{"formula": "La2TiGaO6", "sg": "P4/mmm", "case": "at 5 GPa", "xc": "DFT-PBEsol", "remark": "doubtful", "DOS at the Fermi level [states/eV per atom]": 0.350, "spin polarisation of the electronic states near the Fermi level [%]": 52.43}
{"formula": "half-Heusler TiPtGe", "sg": "F-43m", "xc": "WC", "harmonic average of the effective mass of holes over crystal directions [m_e]": 0.645}
{"formula": "PbTiBa₂O₆", "sg": "Amm2, #38", "case": "-1.5% isotropic strain within the (001) plane", "xc": "LDA+U", "atomic volume [A^3/atom]": 13.7}
{"formula": "HfSSe", "sg": "P2/m, #10", "case": "uniaxial [001] strain of +1%, laterally clamped", "xc": "rev-vdW-DF2", "calculated E_g [eV]": 0.53}
{"formula": "Sr3CaSe4", "sg": "Cmmm", "case": "-2.4% biaxial strain in the (001) plane", "xc": "DFT-PBEsol", "calculated E_g [eV]": 1.94}
{"formula": "CdZnSSe", "sg": "Pmm2", "case": "+1.6% uniaxial strain along [001]", "xc": "Stillinger-Weber (force field)", "elastic strain energy [meV per atom]": 1.405, "uniaxial tensile stress (negative in compression) [GPa]": 1.196}
{"formula": "InSbSe₃", "sg": "R3m, #160", "case": "fixed BiSbSe₃ cell", "measured": "unstrained InSbSe3 (α, orthorhombic): band gap = 1.1 eV", "xc": "DFT-PBEsol", "calculated E_g [eV]": 0.00}
{"formula": "ordered Si₀.₅Sn₀.₅", "sg": "Pmma, #51", "case": "+1.5% isotropic strain within the (001) plane", "xc": "DFT-PBE", "a-axis length [angstrom]": 4.273, "lattice constant b [angstrom]": 4.365, "lattice constant c [angstrom]": 6.046, "calculated density [g/cm³]": 4.322, "average nearest-neighbor distance ⟨d_NN⟩ [angstrom]": 2.559, "shortest Sn–X distance (X in the first shell) [angstrom]": 2.641}
{"formula": "zinc-blende InP", "sg": "F-43m", "case": "+1% uniaxial strain along [111]", "measured": "InP (F-43m): highest zone-centre phonon = 304 cm⁻¹ (at room temperature, by Raman scattering, on a single crystal)", "xc": "DFT-PBEsol", "remark": "without LO-TO splitting", "highest-frequency Γ mode without LO–TO splitting [cm-1]": 294}
{"formula": "Pt3Fe", "sg": "Pm-3m", "case": "on the lattice of Co3Fe", "measured": "unstrained Pt3Fe (disordered fcc, Fm-3m): saturation moment per atom = 1 μB (disordered by cold working, low temperature)", "xc": "DFT-PBEsol", "net magnetic moment μ [μ_B/atom]": 0.79}
{"formula": "β-BiI", "sg": "C2/m", "measured": "formation enthalpy = -13.33 kcal/mol (298 K)", "xc": "PET-OMAD-S (machine-learned potential)", "remark": "doubtful: it includes the strain energy of another functional's geometry", "enthalpy of formation [eV atom⁻¹]": -0.39}
{"formula": "2H delafossite copper aluminum dioxide", "case": "pressure: 8 GPa", "measured": "CuAlO2 (delafossite, R-3m) at ambient pressure: highest zone-centre phonon = 767 cm⁻¹ (powder, Raman spectroscopy)", "xc": "DFT-PBEsol", "remark": "without LO-TO splitting", "highest-frequency Γ mode without LO–TO splitting [cm-1]": 871}
{"formula": "PdCoFe₂", "sg": "P4/mmm, #123", "case": "-4.5% isotropic strain within the (001) plane", "xc": "DFT-PBE", "remark": "without LO-TO splitting", "highest-frequency Γ mode without LO–TO splitting [cm-1]": 223}
{"formula": "Zr₂LaKO₆", "sg": "Amm2, #38", "xc": "DFT-PBEsol", "lowest optical-branch frequency at the BZ center (negative for an imaginary mode) [cm-1]": -27.75}
{"formula": "ordered Hf₀.₅Ti₀.₅Se₂", "sg": "P2₁/m, #11", "case": "P21/m site ordering, fraction of unlike pairs = 50%", "xc": "DFT-HSE06", "calculated E_g [eV]": 1.10}
{"formula": "Ba2ZrPbO6", "sg": "P4/mmm", "xc": "DFT (LDA)", "remark": "doubtful", "harmonic average of the effective mass of holes over crystal directions [m_e]": 1.429}
{"formula": "Ni4B3", "sg": "C2/c", "case": "+2% biaxial strain in the (100) plane", "xc": "DFT-PBE", "calculated E_g [eV]": 0.00}
{"formula": "CdGeSi₂O₇", "sg": "C2, #5", "case": "fixed CdSnSi₂O₇ cell", "xc": "PBE0", "calculated E_g [eV]": 4.29}
{"formula": "MnKP", "sg": "P4/nmm, #129", "case": "+3% isotropic strain within the (001) plane", "measured": "unstrained MnKP (P4/nmm): volume = 23.36 Å³/atom (diffraction)", "xc": "DFT-PBE", "remark": "not the ground state", "atomic volume [A^3/atom]": 26.7}
{"formula": "Zn2SnGeO6", "sg": "R3", "case": "+1.6% biaxial strain in the (0001) plane", "xc": "rigid-ion Morse (force field)", "atomic volume [A^3/atom]": 10.4}
{"formula": "In₂NP", "sg": "P-4m2, #115", "xc": "DFT-PBE", "calculated E_g [eV]": 0.00}
{"formula": "BaTiS₃ (barium titanium trisulfide)", "sg": "R3m, #160", "xc": "MACE-MPA-0 (machine-learned potential)", "enthalpy of formation [eV atom⁻¹]": -1.63}
{"formula": "HgCsF₃", "sg": "Pm-3m, #221", "case": "fixed CsPbF₃ cell", "xc": "DFT (LDA)", "calculated smallest valence-to-conduction band gap at the same k-point [eV]": 2.025}
{"formula": "Ni₆RuIrSi₈", "sg": "Pm, #6", "xc": "MACE-MPA-0 (machine-learned potential)", "remark": "without LO-TO splitting", "highest-frequency Γ mode without LO–TO splitting [cm-1]": 398}
{"formula": "PbSnSTe", "sg": "R3m", "case": "at 1 GPa", "xc": "DFT-PBE", "dilatation ΔV/V [%]": -2.637}
{"formula": "defect chalcopyrite cadmium gallium sulfide", "sg": "I-4, #82", "measured": "CdGa2S4 (phase not stated): Debye temperature = 394 K (100 K, calorimetric, effective value from heat capacity at the stated temperature)", "xc": "DFT-PBE", "elastic stiffness c33 [GPa]": 54.37, "elastic stiffness c44 [GPa]": 31.09, "ν_VRH": 0.258, "aggregate compressional wave velocity V_P [km s⁻¹]": 4.152, "polycrystalline transverse sound velocity [km s⁻¹]": 2.370, "Debye temperature from elastic wave velocities [K]": 273.6}
{"formula": "Ni₉Fe₂Mn", "sg": "P4/mmm, #123", "case": "+0.8% isotropic strain within the (001) plane", "xc": "MEAM (force field)", "atomic volume [A^3/atom]": 11.3}
{"formula": "CoMoB", "sg": "Pnma, #62", "case": "-0.5% isotropic strain within the (010) plane", "xc": "DFT-PBE", "density of states N(E) averaged over approximately E_F ± 0.4 eV [states/eV per atom]": 0.553, "elastic strain energy [meV per atom]": 0.778, "average in-plane stress (tensile positive) [GPa]": -2.456}
{"formula": "ordered Ge₀.₇₅Si₀.₂₅", "sg": "R3m, #160", "xc": "DFT-PBEsol", "remark": "without LO-TO splitting", "highest-frequency Γ mode without LO–TO splitting [cm-1]": 394}
{"formula": "TiSiO4", "sg": "Cmmm", "xc": "DFT-PBEsol", "harmonic average of the effective mass of holes over crystal directions [m_e]": 1.780}
{"formula": "Co2NiFe", "sg": "I4/mmm", "xc": "DFT-PBEsol", "density of states N(E) averaged over approximately E_F ± 0.2 eV [states/eV per atom]": 0.978, "⟨v_F⟩ [10⁵ m/s]": 3.105, "spin polarisation of the electronic states near the Fermi level [%]": -63.87, "largest local magnetic moment (spin contribution) [μB]": 2.507}
{"formula": "hexagonal gadolinium sesquioxide", "case": "-1% isotropic strain within the (0001) plane", "xc": "rigid-ion Morse (force field)", "elastic strain energy [meV per atom]": 1.803, "average in-plane stress (tensile positive) [GPa]": -1.977}